Computed values

Compound, Symmetry, Case, experiment, Functional, Remark, Result
PdCuAuBi, "F-43m, #216", at 5 GPa, -, DFT (PBEsol), -, a-axis length 6.459 Å; ρ 14.20 g/cm^3; mean nearest-neighbour distance 2.797 Å; average distance from the Bi site to its 8 nearest neighbors 2.797 Å
ordered Sn0.75Ge0.25Te0.75Se0.25, "R3m, #160", -, -, r2SCAN meta-GGA, -, V/N 31.5 A^3/atom
InTe, -, atomically thin sheet, -, PBE+D3(BJ)+SOC, without LO-TO splitting, top zone-centre optical mode 202 cm⁻¹
FeCoNi2, "Pmm2, #25", -, -, DFT (PBEsol), -, V/N 10.6 A^3/atom
MnO2, "P42nm, #102", "(001) biaxial strain, ε = -1%", unstrained MnO2 (P42/mnm): volume 9.21 Å³/atom (diffraction), DFT (PBE), -, V/N 9.3 A^3/atom
TiTaGe2, "Amm2, #38", -, -, DFT (PBEsol), without LO-TO splitting, top zone-centre optical mode 314 cm⁻¹
SnGeS3Se, Ima2, -, -, r2SCAN meta-GGA, -, calculated electronic band gap 0.38 eV
KNaWCl6, "F-43m, #216", -, -, revPBE, -, electronic DOS in a window of about ±0.2 eV centered on the Fermi energy 1.045 states/eV per atom